First-principles data

DFT (r2SCAN) predicts that ZnMg₂N₂(0001) surface (P6₃/mmc) (remark: may be polar) has a γ_surf of 1.56 J/m^2. Boltzmann equation in the hybrid HSE06 predicts that TiPt₂O₆ (C2/m) (temperature: 300) has a direction-averaged lattice thermal conductivity κ_lat at 300 K from the HSE06 phonon BTE of 18.51 W m-1 K-1, a smallest principal value of the HSE06 BTE lattice thermal conductivity tensor at 300 K of 4.98 W m-1 K-1, a max/min LTC anisotropy at 300 K (DFT-HSE06 + BTE) of 8.08, a HSE06 mean relative line width of the phonon modes at 300 K from the Peierls-Boltzmann equation of 3.37 % and a relative weight of the Wigner coherence term in κ_lat at 300 K (BTE with the HSE06 hybrid functional) of 2.71 %. r2SCAN+U predicts that LuMoO3 (Pnma) has an incompressibility of 188 GPa. DFT (PBEsol) predicts that ReW (P4/nmm) has a total magnetic moment per atom of 0.00 Bohr magnetons per atom. r2SCAN+rVV10 predicts that BiTl (P6̄m2) has a volume of 31.4 Å³/atom. r2SCAN+U predicts that Mo₄Tl₂O₁₃ (P6₃) has a volume of 17.5 Å³/atom. G0W0 from r2SCAN gives CaLiN₄ (P4/mmm) a band narrowing at E_F from r2SCAN to G0W0 of 4 %, a r2SCAN+G0W0 occupied QP bandwidth of 2.46 eV and a G0W0 quasiparticle weight at the Fermi level (r2SCAN starting point) of 0.58. DFT (r2SCAN) gives InScTeSe (R3m) a volume of 28.2 Å³/atom. DFT (r2SCAN) gives HoRhGe2 (Immm) a formation energy of -0.89 eV/atom. Boltzmann equation in r2SCAN+U predicts that W₂V₂BiSmO₁₂ (P2₁) (temperature: 300) has an average frequency-normalised phonon broadening at 300 K at the r2SCAN+U level of 2.3 % and a proportion of κ_lat due to intermode phonon tunnelling at 300 K (Boltzmann transport, r²SCAN+U) of 21.68 %. hybrid DFT (HSE06) gives Be3Hf2O7 (P-421m) a calculated E_g^dir of 5.60 eV. DFT (r2SCAN) gives Fe₄CsSe₄ (Amm2) a density of 4.61 g/cc, a decomposition energy ΔE_d (compound minus competing phases) of 19 meV atom⁻¹ and an atomisation energy per atom of 3.90 eV/atom. DFT (r2SCAN) predicts that Ba₂Si₃O₁₂Te₂ (P2₁3) has a density of 4.85 g/cc, a decomposition energy ΔE_d (compound minus competing phases) of 69 meV atom⁻¹ and an atomisation energy per atom of 5.46 eV/atom. r2SCAN+rVV10 gives Pd₂Ra₅Rb₂Te₂ (P3̄m1) an incompressibility of 10 GPa. DFT (r2SCAN) predicts that the (100) surface of YCoC2 (Amm2) (no spin) has a work function Φ of 2.28 eV. DFT (r2SCAN) predicts that CdSbAs(100) surface (Pna2₁) has a γ_surf of 0.27 J/m^2. DFT (r2SCAN) predicts that GaSi₄As(103) surface (P2₁2₁2₁) (remark: may be polar) has a γ_surf of 1.23 J/m^2. Boltzmann equation in PET-MAD, on a structure that the potential relaxed and DFT didn't predicts that Pd₃CuO₄ (Pnnm) (temperature: 300) has a relative coherence contribution to the lattice thermal conductivity at 300 K (BTE, machine-learned potential) of 0.92 %, a relative contribution of four-phonon processes to the scattering of heat-carrying modes at 300 K, from the Boltzmann transport equation with a machine-learned potential of 7.6 %, a phonon mean free path at 50% cumulative lattice thermal conductivity at 300 K (BTE, machine-learning potential) of 112.0 nm, a phonon thermal conductivity along a at 300 K from the BTE with MLIP force constants of 35.16 W m-1 K-1, a BTE-calculated LTC along the b axis at 300 K using a machine-learning force field (MLFF) of 32.59 W m-1 K-1 and a κ_ph ∥ c (300 K, BTE, ML potential) of 39.41 W m-1 K-1. hybrid DFT (HSE06) gives Ge3W4S11 (P-3) a calculated E_g^dir of 1.16 eV. DFT (r2SCAN) gives wurtzite CdTe a total magnetic moment per atom of 0.00 Bohr magnetons per atom. DFT (r2SCAN) gives Tc4C (R-3m) a density of 10.73 g/cc, a decomposition energy ΔE_d (compound minus competing phases) of 90 meV atom⁻¹, an atomisation energy per atom of 6.49 eV/atom and a DOS(E_F) of 0.63 per eV per atom. Boltzmann equation in PET-MAD, on a structure that the potential relaxed and DFT didn't predicts that Be2PH (Pm) (temperature: 300, grain: 20) has a relative coherence contribution to the lattice thermal conductivity at 300 K (BTE, machine-learned potential) of 0.39 %, a relative contribution of four-phonon processes to the scattering of heat-carrying modes at 300 K, from the Boltzmann transport equation with a machine-learned potential of 3.9 %, a phonon mean free path at 50% cumulative lattice thermal conductivity at 300 K (BTE, machine-learning potential) of 83.1 nm, a phonon thermal conductivity along a at 300 K from the BTE with MLIP force constants of 28.67 W m-1 K-1, a BTE-calculated LTC along the b axis at 300 K using a machine-learning force field (MLFF) of 37.39 W m-1 K-1 and a κ_ph ∥ c (300 K, BTE, ML potential) of 24.00 W m-1 K-1. hybrid DFT (HSE06) gives BiMgSiBO6 (P21/c) a formation energy of -2.34 eV/atom. DFT (r2SCAN) predicts that InNaTe₂ (R3̄m) (carriers: electrons, per-atom: 0.1) has a superconducting critical temperature T_c with 0.1 added electrons per atom in r2SCAN of 0.4 K, a superconducting T_c from an anisotropic r2SCAN calculation with 0.1 extra electrons/atom of 0.5 K, a λ (r2SCAN, electron doping of 0.1 e/atom) of 0.41 and an α²F-weighted log-average phonon energy from r2SCAN with 0.1 excess electrons per atom of 8.7 meV. a calculation of effective masses (r2SCAN on HSE06's structure, without spin-orbit coupling) predicts that Zn₂LiGeO₃N (Pmn2₁) has an energy separation between the highest and second-highest valence bands at the VBM k-point of 0.08 eV. r2SCANh predicts that Ti₂AgLaO₆ (R3) has an ε_∞ of 5.80, a wavenumber of the lowest optical phonon at the Γ point of 43 1/cm and a highest zone-centre vibrational frequency including the LO shift of 836 1/cm. DFT (r2SCAN) predicts that Sn₃Li₃Ge₂ (P6₃/mcm) has a density of 5.41 g/cc, a decomposition energy ΔE_d (compound minus competing phases) of 203 meV atom⁻¹, an atomisation energy per atom of 2.81 eV/atom and a DOS(E_F) of 0.36 per eV per atom. DFT (PBEsol) gives AlW (P4/nmm) an incompressibility of 197 GPa. the RPA on the rivals' mixture (on r2SCAN's orbitals) gives Sc4Hf2Tc3Al3 (P-3m1) a RPA energy relative to competing phases of 61 meV atom⁻¹. DFT (r2SCAN) predicts that MoV₂HfSrO₁₁ (Cc) has a formation energy of -2.82 eV/atom. DFT (r2SCAN) predicts that SnY₃Se₂ (P3̄m1) has a volume of 26.2 Å³/atom. hybrid DFT (HSE06) gives hexagonal GaTe (P63/mmc) a calculated E_g^dir of 1.48 eV. Measurements on GaTe (P63/mmc) find a smallest direct gap of 1.45 eV (film, optical transmission).